Simulation summary

When Sc4ZrN4 (space group I4/m) is calculated with r2SCAN, the ΔHf is -1.89 eV/atom.
In the lab, K2O (Fm-3m) shows a formation enthalpy of -361.5 kJ/mol (298 K). When antifluorite K2O (space group Fm-3m, No. 225) is calculated with r2SCAN+rVV10, the ΔHf is -1.22 eV/atom.
Measurements on TaS2 (P63/mmc) find a formation enthalpy of -354 kJ/mol (powder, Kubaschewski's thermochemical tables). When tantalum sulfide (TaS2) (space group P6_3/mmc, No. 194) (no spin) is calculated with r2SCAN, the ΔHf is -1.19 eV/atom.
We ran r2SCAN on niobium gallium carbide (Nb4GaC3) (space group P6_3/mmc, No. 194) and found that its ΔHf is -0.66 eV/atom.
We ran r2SCAN on Ca4SiTe2 (space group Pnma) and found that its ΔHf is -1.21 eV/atom.
Measurements on SnS2 (P-3m1) find a formation enthalpy of -153.55 kJ/mol (298 K). We ran r2SCAN+rVV10 on SnS2 (space group Pnma) and found that its ΔHf is -0.50 eV/atom.
When ZnHf2N3 (space group R3m) is calculated with r2SCAN, the ΔHf is -1.39 eV/atom.
When Zr2AsTe2 (space group R-3m) is calculated with r2SCAN, the ΔHf is -1.19 eV/atom.
When PbCd15Ga16O16N16 (space group P1, No. 1) is calculated with HSE06, the ΔHf is -0.78 eV/atom.
We ran LDA on intermetallic ZrAu (space group P4/nmm, No. 129) and found that its ΔHf is -0.59 eV/atom.
When zirconium nickel germanide (Zr4NiGe) (space group I422, No. 97) is calculated with PBEsol, the ΔHf is -0.54 eV/atom.
When HgAl2GeAs4 (space group I-42m, No. 121) is calculated with r2SCAN+rVV10, the ΔHf is -0.29 eV/atom.
We ran r2SCAN+U on cesium copper molybdenum oxide (CsCuMo3O10) (space group Pna2_1, No. 33) and found that its ΔHf is -1.83 eV/atom.
When intermetallic TaNi2Pd (space group P4mm, No. 99) is calculated with r2SCAN, the ΔHf is -0.34 eV/atom.
We ran r2SCAN on Mg15Ti16RuO48 (space group R3) and found that its ΔHf is -3.17 eV/atom.
When actinium telluride (AcTe3) (space group P2_1/m, No. 11) is calculated with r2SCAN+rVV10, the ΔHf is -1.06 eV/atom.
We ran r2SCAN on Y2Mg3Ge3O12 (space group I41/acd) and found that its ΔHf is -2.76 eV/atom.
We ran r2SCANh on Cu16Mg8GeSi8Se23S8 (space group Cm, No. 8) and found that its ΔHf is -0.69 eV/atom.
When silver bismuth chloride (Ag3BiCl6) (space group R-3, No. 148) is calculated with HSE06, the ΔHf is -0.78 eV/atom.
We ran r2SCAN on intermetallic Lu4Cu3Ag (space group Im-3m, No. 229) and found that its ΔHf is -0.27 eV/atom.
When As2Se3 (P21/c) is measured, the formation enthalpy is -86.11 kJ/mol (powder, 298.15 K, fluorine combustion calorimetry). We ran r2SCAN+rVV10 on As2Se3 (space group P2_1/m, No. 11) and found that its ΔHf is -0.11 eV/atom.
In experiments on NaPO3 (phase not stated), the formation enthalpy is -288.6 kcal/mol (298 K). When NaPO3 (space group C2/c) is calculated with r2SCAN, the ΔHf is -2.38 eV/atom.
We ran r2SCAN+rVV10 on scandium vanadium telluride (ScVTe2) (space group P-3m1, No. 164) and found that its ΔHf is -0.98 eV/atom.
When Ge2(CN2)3 (space group R-3c, No. 167) is calculated with HSE06, the ΔHf is 0.26 eV/atom.
When gallium aluminum arsenide (GaAlAs2) (space group R3m, No. 160) is calculated with HSE06+D3, the ΔHf is -0.48 eV/atom.
When copper indium niobium oxide (CuIn4Nb5O20) (space group P2/c, No. 13) is calculated with r2SCAN, the ΔHf is -2.37 eV/atom.
When Mg5Zn2AlSbTe7 (space group Pmm2, No. 25) is calculated with r2SCAN+rVV10, the ΔHf is -0.79 eV/atom.
We ran r2SCAN on K16BiV15O48 (space group Pm) and found that its ΔHf is -2.45 eV/atom.
When Ba2Pd (space group P-3m1) is calculated with r2SCAN, the ΔHf is -0.45 eV/atom.
When indium gallium oxide (InGa3O6) (space group P-1, No. 2) is calculated with r2SCANh, the ΔHf is -2.03 eV/atom.
When Ti2BeN (space group Cmcm) is calculated with PBEsol, the ΔHf is -1.08 eV/atom.
We ran PBEsol on PdPt3Sc4O14 (space group R-3m) and found that its ΔHf is -2.01 eV/atom.